According to MACE-MPA-0 (machine-learned potential), CoNiRh$_4$S$_8$ [F$\bar{4}$3m, #216] has an isotropic shear modulus μ (Hill approximation) of 40.54 GPa, a Young's modulus (Voigt–Reuss–Hill average) of 107.5 GPa, a C$_{11}$ of 161.5 GPa, a C$_{12}$ of 73.47 GPa and a C$_{44}$ of 38.38 GPa. At the r2SCAN level, Zr$_4$Al$_3$C$_6$ [P6$_3$/mmc, #194] ([11$\bar{2}$0] axis strained by +2%, remaining dimensions unchanged) shows a calculated E$_{gap}$ of 0.00 eV. According to r2SCAN, SnSi$_{11}$ [P3m1, #156] (-2.25% biaxial strain in (0001), no Poisson relaxation) (remark: doubtful) has an E(ε) − E(0) of 16.16 meV atom⁻¹. According to PBE, cubic perovskite CsHgF$_3$ has a mean atomic volume of 20.4 Å^3/atom. In experiments on it, the volume is 19.09 Å³/atom (diffraction). According to PET-OMat-S (machine-learned potential), PbZrO2Se [P4/mmm] (at 2.5 GPa) has a mean atomic volume of 18.8 Å^3/atom. At the RPBE level, IrNiSi$_2$ [P4mm, #99] shows an electronic density of states near the Fermi level (within about 0.2 eV) of 0.410 states/eV per atom and an average v$_F$ of 4.356 10⁵ m/s. According to PBE+D3(BJ), TaMoSSe3 [P3m1] (+1% biaxial strain in the (0001) plane) has a strain perpendicular to the (0001) plane of -0.307 %. According to PBE, WCr2B3 [C2/m] has a calculated E$_{gap}$ of 0.00 eV. According to PBEsol, TiNbCu$_3$ [I4mm, #107] (+0.75% shear, axes [110] and [001]) has a magnetic moment of 0.04 μB per atom. According to SevenNet-l3i5 (machine-learned potential), HfNb$_2$N$_3$ [P$\bar{3}$m1, #164] has a mean atomic volume of 11.2 Å^3/atom. According to PBE, Na$_2$ZnSi$_2$O$_6$ [Fdd2, #43] (+0.75% uniaxial strain parallel to [010]) (remark: doubtful: the differences between the cells may be largely numerical noise or rounding) has a CBM effective mass of 0.47 m_0. At the optB88-vdW level, TiMo [R-3m] shows a mean atomic volume of 16.2 Å^3/atom. According to PET-MAD-S 1.6 (machine-learned potential), LaSc$_2$S$_4$Br [P4/mmm, #123] has a heat of formation of -2.16 eV/atom. At the HSE06@PBE level, Ba2ZrHfO6 [Fm-3m] shows a calculated direct band gap of 5.127 eV. According to PBE, Ni$_2$CuSn [F$\bar{4}$3m, #216] (P = 8 GPa) has an electronic density of states near the Fermi level (within about 0.2 eV) of 0.540 states/eV per atom and an average v$_F$ of 6.305 10⁵ m/s. At the LDA level, aluminium antimonide (AlSb) [I$\bar{4}$m2, #119] shows a mean atomic volume of 22.4 Å^3/atom. When AlSb (F-43m) is measured, the volume is 28.86 Å³/atom (diffraction). According to PBEsol, Rh5B4 [P63/mmc] (-1.2% biaxial strain in the (10-10) plane) has a mean atomic volume of 10.5 Å^3/atom. In the lab, unstrained Rh5B4 (P63/mmc) shows a volume of 10.72 Å³/atom (diffraction). According to r2SCAN, ScGaO$_3$ [Cm, #8] (remark: doubtful: it includes the strain energy of another functional's geometry) has a heat of formation of -2.88 eV/atom. At the PBEsol level, InGaZnO4 [R3m] (+1.2% biaxial strain in the (0001) plane) shows a lattice parameter along the a axis of 3.357 angstrom, a c-axis lattice parameter of 25.50 angstrom, a volumetric mass density of 6.283 g/cc, a mean nearest-neighbor separation of 1.990 angstrom, a min. O–1NN distance of 1.939 angstrom and a distance from oxygen to the furthest atom in its first coordination sphere of 2.208 angstrom. In experiments on InGaZnO4 (amorphous), the density is 5.9 g/cm³ (film, X-ray reflectivity). According to GFN1-xTB (tight binding), Ti$_5$S$_8$ [C2/m, #12] ((001)-plane biaxial strain: -1.2%) (remark: doubtful: it relaxed to a cell whose proportions differ from the given one's by over 8%) has an electronic density of states near the Fermi level (within about 0.4 eV) of 1.539 states/eV per atom, an E(ε) − E(0) of 1.580 meV atom⁻¹ and a mean in-plane stress (negative in compression) of -1.672 GPa. According to PBEsol, La$_3$Ti$_2$N$_3$O$_4$ [I$\bar{4}$m2, #119] (P = 4 GPa) has a hole effective mass (harmonic mean over directions) of 0.564 m_0. At the MACE-MPA-0 (machine-learned potential) level, BiRuO$_3$ [R3c, #161] ((0001)-plane biaxial strain: +1.5%) shows an E(ε) − E(0) of 3.875 meV atom⁻¹ and a mean in-plane stress (negative in compression) of 3.224 GPa. At the r2SCAN level, MgBe4Au3 [R3] shows a heat of formation of -0.11 eV/atom. According to r2SCAN, 14H-SiC [P3m1] has a calculated E$_{gap}$ of 2.18 eV. In experiments on SiC (hexagonal, P63mc), the band gap is 3.26 eV. At the PBEsol level, Ag2V3S6Te [P-62m] shows a calculated E$_{gap}$ of 0.00 eV. At the PW91 level, Nb2Se5 [I4/mmm] shows an electronic density of states near the Fermi level (within about 0.2 eV) of 0.549 states/eV per atom. At the PBEsol level, Li$_2$InPb [Fm$\bar{3}$m, #225] ((001)-plane biaxial strain: +2%) (remark: doubtful: the k-mesh, or the interpolation on it, may be too coarse) shows an electronic density of states near the Fermi level (within about 0.2 eV) of 0.356 states/eV per atom and an average v$_F$ of 10.81 10⁵ m/s. At the PBEsol level, Pb2BeSn2Te5 [P4mm] shows a mean atomic volume of 29.1 Å^3/atom. According to LDA, MoTiS$_4$ [P$\bar{3}$m1, #164] ((0001)-plane biaxial strain: +3%) (remark: doubtful: the average over energy may be far from the value at the Fermi level itself, and can even change the other way) has an electronic density of states near the Fermi level (within about 0.4 eV) of 0.264 states/eV per atom. According to LDA, TiTaN$_2$ [R$\bar{3}$m, #166] (remark: doubtful: it includes the strain energy of another functional's geometry) has a heat of formation of -1.76 eV/atom. According to HSEsol, a sheet of CrCl3 has an E$_{vac}$ − E$_{VBM}$ of 8.49 eV. According to SevenNet-l3i5+D3(BJ) (machine-learned potential), carbon (C) [Ia$\bar{3}$, #206] ((110)-plane biaxial strain: -2.4%) has an E(ε) − E(0) of 15.96 meV atom⁻¹ and a mean in-plane stress (negative in compression) of -19.84 GPa.